First-principles data

Within r²SCAN, ThCo3B2 (P6/mmm) is found to have a cell volume per atom of 11 Å³ per atom.
KSbCl6 (R-3) was studied in GGA-PBE, where its cell volume per atom equals 33 Å³ per atom.
CsScTe2 (I-42d) was studied in r²SCAN, where its cell volume per atom equals 46 Å³ per atom.
Within HSE06+D3, Pb2AsO3Cl (R3) is found to have a cell volume per atom of 20 Å³ per atom.
Cs2S2O7 (Imm2) was studied in r²SCAN, where its cell volume per atom equals 20 Å³ per atom.
scheelite-type CsTcO4 was studied in r²SCAN, where its cell volume per atom equals 21 Å³ per atom.
As measured, CsLiF2 (C2/c) has a volume of 17.88 Å³/atom (diffraction). CsLiF2 (C2/c) was studied in GGA-PBE, where its cell volume per atom equals 19 Å³ per atom.
Within r2SCAN+rVV10, MnPO3F (P6_3mc) is found to have a cell volume per atom of 12 Å³ per atom.
Within GGA-PBE, WO2I2 (C2/c) is found to have a cell volume per atom of 27 Å³ per atom.
In the lab, RbNiCl3 (P63/mmc) shows a volume of 24.74 Å³/atom (diffraction). Within r2SCAN+U+rVV10, hexagonal perovskite RbNiCl3 is found to have a cell volume per atom of 24 Å³ per atom.
PaTiN3 (Pnma) was studied in r²SCAN, where its cell volume per atom equals 12 Å³ per atom.
LiBaBi (Pnma) was studied in r2SCAN+rVV10, where its cell volume per atom equals 32 Å³ per atom.
Within r²SCAN, BaAc2Si2O8 (R-3m) is found to have a cell volume per atom of 14 Å³ per atom.
Within r²SCAN, Rh3IrAl4 (I4/mmm) is found to have a cell volume per atom of 13 Å³ per atom.
K2Np3O10 (I4/mmm) was studied in r²SCAN, where its cell volume per atom equals 15 Å³ per atom.
MgBeO2 (P-4m2) was studied in r²SCAN, where its cell volume per atom equals 9 Å³ per atom.
CaMnNi4 (F-43m) was studied in r²SCAN, where its cell volume per atom equals 14 Å³ per atom.
Within GGA-PBE, Cu3PdNbS4 (P-42m) is found to have a cell volume per atom of 19 Å³ per atom.
Experimentally, LiInF4 (Pbcn) has a volume of 11.54 Å³/atom (diffraction). LiInF4 (P3) was studied in r²SCAN, where its cell volume per atom equals 12 Å³ per atom.
KVO2 (Pbca) was studied in r2SCAN+U, where its cell volume per atom equals 16 Å³ per atom.
Experiment gives AgGaSe2 (I-42d) a volume of 24.42 Å³/atom (diffraction). Within GGA-PBE, AgGaSe2 (Pna21) is found to have a cell volume per atom of 26 Å³ per atom.
Rb2VF4 (I4/mmm) was studied in r2SCAN+U, where its cell volume per atom equals 17 Å³ per atom.
CsKI2Cl2 (I4mm) was studied in r2SCAN+rVV10, where its cell volume per atom equals 40 Å³ per atom.
Within r²SCAN, Ti3Ni7Be2 (R-3m) is found to have a cell volume per atom of 12 Å³ per atom.